First-principles data

AlGaSc2N4 in P4/mmm by BEEF-vdW → theoretical min. direct gap 0.664 eV
MgCaS2 in P4/mmm, +1.2% isotropic strain within the (001) plane by HSE06 → theoretical min. direct gap 3.155 eV, total energy per atom referenced to zero strain 2.601 meV atom⁻¹, mean in-plane normal stress in the tension-positive convention 1.742 GPa
Al3InP2Sb2 in R3m, (0001)-plane biaxial strain: +1.5%, cell clamped out of plane by HSE06 → theoretical min. direct gap 1.067 eV, total energy per atom referenced to zero strain 5.613 meV atom⁻¹, mean in-plane normal stress in the tension-positive convention 2.230 GPa
Li3SH in Pm-3m by DD-RSH-CAM → theoretical min. direct gap 6.400 eV
Mg2CdHgZnSe5 in Cm by HISS+SOC → theoretical min. direct gap 2.226 eV
SnCl3Br in Pmn21, under an applied pressure of 4.5 GPa by GLLB-SC → theoretical min. direct gap 4.569 eV
CuScAl4O8 in R3m by PBEsol → theoretical min. direct gap 1.285 eV
Hf3GeO8 in Immm by HSE06 → theoretical min. direct gap 3.984 eV
Mg2BaO3 in Immm, (010)-plane biaxial strain: -2.25%, cell clamped out of plane by HSEsol → theoretical min. direct gap 4.996 eV
InAgSiSe4 in I-4 by r2SCAN+D3(BJ) → theoretical min. direct gap 1.789 eV
HfO2 in Pca21, -2% biaxial strain in the (001) plane by r2SCAN0 → theoretical min. direct gap 7.281 eV [measured: unstrained HfO2 (monoclinic, P21/c): smallest direct gap = 5.61 eV (powder, 300 K, diffuse reflectance)]
wurtzite GaN in P63mc, +6.75% shear strain between [1-100] and [11-20] by HISS → theoretical min. direct gap 4.000 eV, total energy per atom referenced to zero strain 20.20 meV atom⁻¹, shear stress component 8.610 GPa [measured: unstrained GaN (P63mc): band gap = 3.4 eV (bulk)]
InCuZnMgS4 in I-4, sheared by +4.5% between the [001] and [110] axes by PBEsol → theoretical min. direct gap 0.912 eV
AlB2N3 in I-4m2, +2.25% biaxial strain in the (110) plane by HSE06 → theoretical min. direct gap 5.045 eV
AlB4N5 in I-4m2, under an applied pressure of 7.5 GPa by GFN1-xTB (tight binding) → theoretical min. direct gap 4.094 eV
PbHfO4 in I-4m2, constrained to the HfSnO4 lattice by M11 → theoretical min. direct gap 9.110 eV
Al2GaP3 in C2221 by evGW0@r2SCAN → theoretical min. direct gap 2.249 eV
AlInO3 in R3m, under an applied pressure of 6 GPa by HSE06 → theoretical min. direct gap 4.392 eV
half-Heusler PtHfGe, under uniaxial strain of +3.6% in the [001] direction, other dimensions fixed by optB88-vdW → theoretical min. direct gap 0.619 eV
galena (PbS) in Fm-3m, +3% uniaxial deformation along [110] by HSEsol → theoretical min. direct gap 0.696 eV [measured: unstrained PbS (rocksalt, Fm-3m): smallest direct gap = 0.41 eV (300 K, direct)]
MgZn3SSe3 in Cm by HSE06 → theoretical min. direct gap 2.701 eV
B4P2AsSb in P-4m2 by GFN1-xTB (tight binding) → theoretical min. direct gap 1.248 eV
Zn2TiO4 in Fd-3m by r2SCAN+rVV10 → theoretical min. direct gap 4.008 eV [measured: optical gap = 3.56 eV (cubic inverse spinel, direct Tauc plot, phase assigned within multiphase powder, diffuse reflectance Tauc plot)]
Zn2GeSiP4 in I-4, constrained to the Zn2GeSiAs4 lattice by HSE06 → theoretical min. direct gap 1.943 eV